First-principles data

formula, symmetry, case, functional, remark, result, observed
Ag₃PdNi, "P2/m, No. 10", at p = 4 GPa, HSE12, doubtful: the cell isn't fully relaxed, electronic DOS in a window of about ±0.2 eV centered on the Fermi energy 0.216 states/eV per atom; spin polarization ratio near the Fermi energy -1.35 %; maximum local spin moment 1.023 μB, -
Sn₆SiC, "P3m1, No. 156", -, r2SCAN, -, length of lattice vector a 4.280 angstrom; unit cell dimension c 14.29 angstrom; density 5.513 g/cm3; average nearest-neighbour interatomic distance 2.525 angstrom; d_min(C–first shell) 2.188 angstrom; distance from C to its farthest first-shell neighbor 2.188 angstrom, -
Ag2Hf2NbPO10, C2, -, BLYP, -, E_f -2.52 eV per atom, -
MoN₂F₄, "P1̄, No. 2", at p = 1 GPa, r2SCAN+rVV10, -, magnetization M 0.29 μ_B/atom, -
MgP₂, "Pna2₁, No. 33", -, PBEsol, -, S-wave velocity of the polycrystalline material 3.210 km s⁻¹; Debye temperature from elastic constants 377.5 K, -
Pb₆SeSTe₄, "C2/m, No. 12", -, PBEsol, -, average volume per atom 31.1 A^3/atom, -
Ta4Mo, R-3m, -, PBEsol, -, average volume per atom 17.1 A^3/atom, -
NaKF₂, "R3̄m, No. 166", -, RPA@r2SCAN, -, E_f -2.91 eV per atom, -
CuGe₂Sb₃, "Imm2, No. 44", -, HSE06, -, average volume per atom 27.8 A^3/atom, -
NbPb₂CGe₂, "I4̄m2, No. 119", -, HSE06, -, average volume per atom 23.3 A^3/atom, -
wurtzite BP, "P6₃mc, No. 186", -, SOGGA11, -, average volume per atom 11.5 A^3/atom, BP (F-43m): volume 11.68 Å³/atom (diffraction)
In₃Al₂GaP₅Bi, "Cm, No. 8", -, r2SCAN, -, density 4.656 g/cm3; average nearest-neighbour interatomic distance 2.449 angstrom; length of lattice vector a 15.26 angstrom; lattice constant b 4.106 angstrom; unit cell dimension c 9.829 angstrom; conventional unit cell angle β 105.5 deg, -